First-principles data

compound; symmetry; system; functional; remark; highest optical phonon frequency at Γ [cm-1]; experiment
MoTiSiGe3; C2; -2.25% biaxial strain in the (010) plane; GGA-PBEsol; without LO-TO splitting; 396; -
SnZnSe2; P63mc, No. 186; -; rVV10; without LO-TO splitting; 217; -
Ba2Sb2O5; P21/c, No. 14; -; HSE; without LO-TO splitting; 674; -
IrPt3Rh4; R-3m, No. 166; under 3 GPa pressure; HSE; without LO-TO splitting; 245; -
cinnabar-type HgTe; -; shear strain of +2.4% between the [11-20] and [0001] directions; r²SCAN; without LO-TO splitting; 178; HgTe (zinc blende, F-43m): highest zone-centre phonon 116 cm⁻¹ (film, 1.5 K, resonant Raman scattering)
CaMgAl; P4/nmm, No. 129; under 2 GPa pressure; GGA-PBEsol; without LO-TO splitting; 281; -
MnNi2Ga; P4/mmm, No. 123; -; HSE; "doubtful: it relaxed to a cell whose proportions differ from the given one's by over 8%; without LO-TO splitting"; 272; -
SnAs2Te4; R-3m, No. 166; -; optB88-vdW; without LO-TO splitting; 178; -
Hf3GeSn2; P3m1; on the lattice of Pb3GeSn2; GGA-PBEsol; "doubtful: a control may not isolate what it is meant to, or may not be quite as described; without LO-TO splitting"; 199; -
Zr2CuZn6; P6/mmm, No. 191; -; GGA-PBEsol; without LO-TO splitting; 258; -
MoP; I41md, No. 109; -; r²SCAN; without LO-TO splitting; 441; MoP (P-6m2): highest zone-centre phonon 409 cm⁻¹ (single crystal, Raman at room temperature)
BaHfSb2; R-3m, No. 166; in the unit cell of BaHfAs2; GGA-PBEsol; without LO-TO splitting; 195; -
CaMgAgAuCd; C2221, No. 20; -; GGA-PBEsol; without LO-TO splitting; 241; -
Pt2Si; I4/mmm; +5.4% shear strain between [110] and [001]; optB88-vdW; without LO-TO splitting; 336; -
RhSn2; I4/mcm; +1% biaxial strain in the (001) plane; GGA-PBEsol; without LO-TO splitting; 235; -
CdMgSSe; Pmm2; -; SG4; without LO-TO splitting; 334; -
ZrPtPdZn; Imm2, No. 44; in the unit cell of ZrPtNiZn; PET-OMat-S (machine-learned potential); without LO-TO splitting; 206; -
Y2NiZnSi2; Pmm2, No. 25; under 10 GPa pressure; GGA-PBEsol; "doubtful: it relaxed to a cell whose proportions differ from the given one's by over 8%; without LO-TO splitting"; 397; -
A15 Zr3Au; -; -; r²SCAN; without LO-TO splitting; 236; -
Zn2ScAl3O8; R-3m; on the lattice of Zn2ScGa3O8; r²SCAN; without LO-TO splitting; 678; -
Sn2GeSi9; P3m1, No. 156; uniaxially strained by +2.4% along [0001], zero transverse strain; SevenNet-l3i5 (machine-learned potential); without LO-TO splitting; 426; -
B8 BaO; -; (10-10) plane strained biaxially by +2%; r²SCAN; without LO-TO splitting; 421; unstrained BaO (Fm-3m): highest zone-centre phonon 146 cm⁻¹ (infrared TO mode)
Bi2Sb4O8Se; P-1, No. 2; -; r²SCAN; without LO-TO splitting; 700; -
AgCuCdSiTe4; I-4, No. 82; -; HSE; without LO-TO splitting; 361; -